DFT results

1. ZnSn₃Te₄ (Pm-3m): SevenNet-0 (machine-learned potential) (remark: without LO-TO splitting) highest zone-center phonon 77 cm⁻¹
2. tetragonal ZrO₂, P = 7.5 GPa: GGA-PBEsol (remark: without LO-TO splitting) highest zone-center phonon 676 cm⁻¹; vs experiment: ZrO2 (tetragonal, P42/nmc) at ambient pressure: highest zone-centre phonon 648 cm⁻¹ (powder, Raman spectroscopy)
3. GaInY2N4 (P2/m): GGA-PBEsol (remark: without LO-TO splitting) highest zone-center phonon 601 cm⁻¹
4. Bi₄O₄SeTe (C2/m): MACE-MPA-0 (machine-learned potential) (remark: without LO-TO splitting) highest zone-center phonon 412 cm⁻¹
5. ZnTiO3 (Pm-3m), at 8 GPa: BLYP (remark: without LO-TO splitting) highest zone-center phonon 659 cm⁻¹
6. NaCl-type AgCl, (111) plane strained biaxially by +0.8%: GGA-PBEsol (remark: without LO-TO splitting) highest zone-center phonon 119 cm⁻¹; vs experiment: unstrained AgCl (Fm-3m): highest zone-centre phonon 105 cm⁻¹ (290 K, far-infrared reflection)
7. InGa4P2As3 (R3m): PET-MAD-S 1.6 (machine-learned potential) (remark: without LO-TO splitting) highest zone-center phonon 367 cm⁻¹
8. AlBNP (P-6m2): rVV10 (remark: without LO-TO splitting) highest zone-center phonon 994 cm⁻¹
9. ordered Ge₀.₇₅Si₀.₂₅ (P-6m2), uniaxial [0001] strain of +1%: PET-OMAD-S (machine-learned potential) (remark: without LO-TO splitting) highest zone-center phonon 435 cm⁻¹
10. KO₃Br (R3m): GGA-PBEsol (remark: without LO-TO splitting) highest zone-center phonon 770 cm⁻¹
11. InGaP2 (P3m1), +1.5% biaxial strain in the (0001) plane: GGA-PBE (remark: without LO-TO splitting) highest zone-center phonon 346 cm⁻¹; vs experiment: unstrained InGaP2 (alloy, F-43m): highest zone-centre phonon 372 cm⁻¹ (infrared transmission)
12. CaMgFeH₆ (F-43m), ε_biax = +1.5% in the (110) plane, all other strains zero: GGA-PBEsol (remark: without LO-TO splitting) highest zone-center phonon 1797 cm⁻¹